We ran r²SCAN, with faces that a learned potential relaxed and DFT didn't on Cd2GeSiAs4 (I-42m, no. 121) (face: (0 0 1)) and found that its energy of formation of a 5 nm nanocrystal based on surface slabs optimised with an ML potential instead of DFT is 0.026 eV per atom.
We ran r²SCAN, against HSE06's band edges on Fe at the Al position (Fe_Al) in Sr2Al2S5 (C2/c, no. 15) and found that its defect donor level below the conduction band edge is 4.00 eV, its acceptor level position above E_v is 2.19 eV and its trap depth of the deepest defect level, relative to the nearest band edge is 2.18 eV.
We ran r2SCAN meta-GGA on BaCu9Al4 (Ima2) and found that its B_0 is 103 GPa.
We ran r2SCAN meta-GGA on the (001) surface of Er4Mg7Ge6 (C2/m, no. 12) and found that its γ_surf is 1.0 J/m2.
We ran r2SCAN meta-GGA on Y2FeOs3Si4 (P-4m2) and found that its net magnetization is 0.0 μB per atom.
We ran r²SCAN+rVV10 on Cd2TeS (R3m, no. 160) and found that its mass density is 5.39 g/cm³, its ΔE vs. competing phases is 53 meV/atom and its E_coh is 2.64 eV per atom.
When V3W13SnBi (I4mm, no. 107) is calculated with r2SCAN meta-GGA, the atomic volume is 17 Å^3/atom.
We ran r²SCAN+rVV10 on Al8Cr3Te16 (P-3m1, no. 164) (remark: the magnetic order is undecided) and found that its largest atom-resolved magnetic moment is 3.40 μ_B, its volume magnetization μ_0M is 0.14 T, its spin polarization ratio at the Fermi energy (absolute value) is 100 % and its energy advantage of parallel spin alignment over the best alternative arrangement is 0.0 meV per magnetic atom.
When Sr3Th6Sn2Bi3Sb4 (P31m, no. 157) is calculated with r²SCAN+rVV10, the mass density is 8.03 g/cm³, the ΔE vs. competing phases is 12 meV/atom, the E_coh is 4.89 eV per atom and the electronic DOS g(E_F) is 0.24 per eV per atom.
We ran r2SCAN meta-GGA on FeCo5Ga4 (P4/mmm, no. 123) and found that its surface energy of the most stable facet and termination is 1.55 J/m2 and its work function of the most stable termination of the lowest-energy surface is 4.82 eV.
When the (010) surface of La2TiO5 (Pnma) (slab: large) is calculated with the study of adsorption in HSE06 (starting from r²SCAN's structures), the adsorption energy E_ads of OH calculated with the HSE06 hybrid functional is 2.01 eV.
We ran r2SCAN meta-GGA on the (100) surface of NdYB2N4 (P1, no. 1) and found that its γ_surf is 1.5 J/m2.
We ran r²SCAN+rVV10 on the (001) surface of NaAs (P21/c) and found that its γ_surf is 0.4 J/m2.
We ran r²SCAN+U on Mg17Ni18RhO36 (P-1, no. 2) and found that its B_0 is 190 GPa.
We ran RPBE on the (010) surface of Nb3Rh2B4 (Immm, no. 71) (remark: on (010), C next to Rh, O to Nb) and found that its DFT-RPBE energy of side-by-side CO2 dissociation products is -0.60 eV.
When interstitial Ag in PbCdZn4BeIn8Se20 (P1) is calculated with r²SCAN+rVV10, the interstitial silver binding energy is 0.00 eV, the relaxation volume of one Ag interstitial is 33.0 Å³ and the net spin moment change of the simulation cell after inserting one silver atom is 1 μ_B.
We ran the study of doping limits (r²SCAN, against HSE06's band edges) on TaSbO5 (P2_1/c, no. 14) and found that its n-type doping limit (E_CBM − E_F) is -1.19 eV.
When Li3AsO4 (Pmn21) is calculated with r²SCAN+rVV10, the net magnetization is 0.0 μB per atom.
We ran r²SCAN+rVV10 on Li2Ga2Ge2Si10Se2S (P-3m1, no. 164) and found that its enthalpy of formation is -0.4 eV per atom.
When YAl3V4O16 (R-3, no. 148) (spin polarisation off) is calculated with r²SCAN+rVV10, the theoretical lowest direct bandgap is 2.50 eV.
When Cs2NdTbTe4 (P2/m, no. 10) is calculated with HSE06 hybrid DFT (remark: 4f levels left out), the theoretical band-gap energy is 1.9 eV.
When the (101) surface of LaMg8 (I4/mmm, no. 139) is calculated with r2SCAN meta-GGA, the γ_surf is 0.9 J/m2.
We ran r2SCAN meta-GGA on AlO(OH) (Cmc21) and found that its modulus of rigidity (G) is 76 GPa and its elastic modulus (E) is 185 GPa. In the lab, AlO(OH) (Pmn21) shows a shear modulus of 145.2 GPa (single crystal, Brillouin scattering).
We ran r2SCAN meta-GGA on HfMo8Al (C2/m, no. 12) and found that its atomic volume is 16 Å^3/atom.